Simulation summary

r2SCAN gives hexagonal rhodium tin arsenide Rh₂SnAs in P6̄m2 a mean atomic volume of 17.6 A^3/atom. Measurements on SiC (P63mc) find a volume of 10.34 Å³/atom (diffraction). r2SCAN+rVV10 gives 2H-SiC a mean atomic volume of 10.3 A^3/atom. r2SCAN+D4 predicts that monoclinic SiSeS in P2₁/c has a mean atomic volume of 25.3 A^3/atom. Experiment gives Li (R-3m) a volume of 21.06 Å³/atom (20 K, diffraction). r2SCAN predicts that 9R Li in R3̄m has a mean atomic volume of 21.1 A^3/atom.